{"formula": "Y2AgSn", "sg": "Fm-3m", "xc": "PET-OMAD-S (machine-learned potential)", "average volume per atom [A^3/atom]": 24.2}
{"formula": "3R-NbS2", "xc": "rVV10", "average volume per atom [A^3/atom]": 20.0}
{"formula": "Al3GaSb3As", "sg": "Pmm2", "case": "+1.5% (100) biaxial strain", "xc": "DFT (r2SCAN)", "average volume per atom [A^3/atom]": 28.3}
{"formula": "KYSSe", "sg": "R3m", "xc": "DFT (r2SCAN)", "average volume per atom [A^3/atom]": 27.4}
{"formula": "InV3", "sg": "Pm-3n", "case": "under 6 GPa", "xc": "r²SCAN+SOC", "average volume per atom [A^3/atom]": 14.6}
{"formula": "AgAu5", "sg": "P-62m", "xc": "DFT (PBEsol)", "average volume per atom [A^3/atom]": 16.9}
{"formula": "L21 MgNi2Sb", "measured": "volume = 13.84 Å³/atom (diffraction)", "xc": "DFT (PBEsol)", "average volume per atom [A^3/atom]": 14.1}
{"formula": "Ge3Ga3Sb3Se2S", "sg": "P31m", "xc": "r²SCAN+D3(BJ)-ATM", "average volume per atom [A^3/atom]": 27.0}
{"formula": "Co6NbTa", "sg": "P4/mmm", "xc": "DFT (PBEsol)", "average volume per atom [A^3/atom]": 11.6}
{"formula": "Sr2Pt2Si3Ge3", "sg": "C2", "xc": "r²SCAN+SOC", "average volume per atom [A^3/atom]": 19.5}
{"formula": "TiHf3C4", "sg": "Cmmm", "xc": "r²SCAN+rVV10", "average volume per atom [A^3/atom]": 11.9}
{"formula": "AgLaBaS3", "sg": "Cmcm", "case": "uniaxial [001] strain of -1.5%", "xc": "hybrid DFT (HSE06)", "average volume per atom [A^3/atom]": 26.2}